Calculated properties

MACE-MPA-0 (machine-learned potential) predicts that UAsS (I4/mmm) has a heat of formation of -1.10 eV/atom.
LAK predicts that In2Cu3Sb (P4/mmm) (remark: doubtful: it includes the strain energy of another functional's geometry) has a heat of formation of 0.26 eV/atom.
HSE06 predicts that SnPb2SiAs4 (I-4) has a calculated direct gap Eg,dir of 0.641 eV.
Experimentally, WSe2 (monolayer, P63/mmc) has a hole mass of 0.45 m_e (monolayer, temperature dependence of Shubnikov-de Haas oscillation amplitude). PBEsol gives 2H-WSe2 (P63/mmc) (+3.38% shear strain between [1-100] and [11-20]) a hole effective mass (harmonic mean over directions) of 0.885 m0.
LDA predicts that GaAlPAs (Pmm2) (-1% biaxial strain in the (001) plane) has an atomic volume of 21.1 Å³/atom.
PBEsol predicts that Sn2Pt5 (P4/mmm) ([110] axis strained uniaxially by +2%) has an atomic volume of 17.4 Å³/atom.
PBEsol gives WLaO4 (I4_1/a) (remark: doubtful: a missing or small moment may come from starting with too little spin, or none) a heat of formation of -2.66 eV/atom.
r2SCAN+SOC gives Ag8Sn (I4/mmm) an atomic volume of 17.9 Å³/atom.
PBEsol predicts that Sc2Y5LaO12 (P1) has a calculated band gap of 4.35 eV.
r2SCAN predicts that Ca4Sr2SeTe5 (C2/m) ([010] axis strained uniaxially by +1%) has a hole effective mass (harmonic mean over directions) of 0.390 m0, a strain energy per atom of 0.554 meV atom⁻¹ and an applied uniaxial stress (σ > 0 for tension) of 0.566 GPa.
PET-OMat-S+D3(BJ) (machine-learned potential) gives Al2InGaSe2S2 (Cm) (Cm order with 0% unlike pairs) (remark: doubtful: it relaxed to a cell whose proportions differ from the given one's by over 8%) an atomic volume of 23.6 Å³/atom.
EAM (force field) predicts that Cu2Ni (Cmcm) has an isotropic shear modulus μ (Hill approximation) of 58.01 GPa, a Young's modulus (Voigt–Reuss–Hill average) of 151.9 GPa, a Poisson's ratio (Voigt–Reuss–Hill average) of 0.309, a speed of sound (longitudinal, polycrystalline) of 4.894 km/s, a vt (polycrystal) of 2.570 km/s and a θD from the mean sound velocity of 376.8 K.